- CF₃I [Cmce], external pressure of 1 GPa: LDA volume 16.8 Å³ per atom
- GaInAl2N4 [C2/m], +0.75% uniaxial strain along [001]: PBEsol volume 9.7 Å³ per atom
- La₄CoBi₂ [I4/mmm]: r2SCAN volume 32.2 Å³ per atom
- LaFeCN [P4/nmm], external pressure of 5 GPa: OFR2 volume 11.7 Å³ per atom
- SrMg2Cd2 [I4/mmm]: HSE06 volume 28.0 Å³ per atom
- CBr₂Te₄ [Pna2₁]: rVV10 volume 32.6 Å³ per atom
- SrCaPd₂Al₆ [Amm2]: HSE06 volume 20.3 Å³ per atom
- In5Ga3P4As4 [Cm]: SevenNet-0 (machine-learned potential) volume 25.5 Å³ per atom
- beta1-trinickel silicide, ε_biax = +1% in the (110) plane: MACE-MPA-0 (machine-learned potential) volume 10.9 Å³ per atom
- Li₄SnSiS₆ [P1], +3% uniaxial deformation along [100]: PBEsol+D3 volume 20.2 Å³ per atom
- Mg₂MnIBr₅ [Cm], non-spin-polarized: rVV10 volume 26.9 Å³ per atom
- RhCu7 [Fm-3m]: GAM volume 12.9 Å³ per atom
- dimagnesium titanate (Mg₂TiO₄) [Imma]: PBEsol volume 10.7 Å³ per atom
- C₁₈H₁₂Br₄ [P1̄], external pressure of 6 GPa: r2SCAN+D3(BJ) volume 9.8 Å³ per atom
- IrGa [R-3m]: MS0 volume 14.0 Å³ per atom [experiment: IrGa (Pm-3m): volume 13.55 Å³/atom (diffraction)]
- ZrTeSe4 [C2/m], +3% biaxial strain in the (100) plane: PET-OMat-S+D3(BJ) (machine-learned potential) volume 26.7 Å³ per atom